Simulation summary

* alpha-silver gallium oxide: r²SCAN cell volume per atom 12.0 Å3/atom; vs measured: AgGaO2 (Pna21): volume = 13.59 Å³/atom (293 K, diffraction)
* Sc2SbSe in R-3m: SOGGA wavenumber of the lowest-lying optical phonon at the Brillouin zone centre (negative if imaginary) 145.8 cm^-1
* Cu$_{2}$Sc$_{2}$STe$_{3}$ in C2, under biaxial strain of +0.5% in the (100) plane: GGA-PBEsol cell volume per atom 22.4 Å3/atom
* zirconium germanide (Zr$_{2}$Ge) in I4/mcm: HISS average DOS within approximately ±0.2 eV of the Fermi level 0.385 states/eV per atom, shear modulus (VRH average) 105.0 GPa, isotropic Young's modulus in the Voigt–Reuss–Hill (VRH) scheme 250.6 GPa, elastic stiffness coefficient c$_{11}$ 266.9 GPa, elastic stiffness coefficient c$_{12}$ 70.75 GPa, elastic stiffness coefficient c$_{13}$ 70.22 GPa
* niobium monosulfide in P$\bar{6}$m2, under biaxial strain of -2% in the (10$\bar{1}$0) plane: SevenNet-0 (machine-learned potential) cell volume per atom 15.6 Å3/atom; vs measured: unstrained NbS (P-6m2): volume = 15.55 Å³/atom (diffraction)
* AuCu$_{2}$PSe$_{4}$ in I$\bar{4}$2m: HSE formation energy -0.19 eV atom⁻¹
* barium gold silver germanide (BaAuAgGe$_{2}$) in I$\bar{4}$m2: r²SCAN electrical resistivity at 300 K 20.9 uOhm cm
* Sn8PbSi in I-4: LDA bulk modulus K 48 GPa